DFT results

HSEsol run on Al₇GaN₄P₄ [No. 6] (remark: doubtful: the step to a band edge, which was taken from another method's bands, may not hold here) finished: computed smallest direct gap = 0.380 eV
r²SCAN run on Pb₃SSe₂ [No. 12] finished: formation energy = -0.7 eV per atom
GGA-PBEsol run on Ba₂Zn₃As₂O₂ [No. 139], -1.5% biaxial strain in the (100) plane finished: volume = 18 Å³ per atom
GGA-PBEsol run on MgAl₂S₄ [No. 227] finished: volume = 19 Å³ per atom [experimental value: MgAl2S4 (Pnma): volume 19.10 Å³/atom (diffraction)]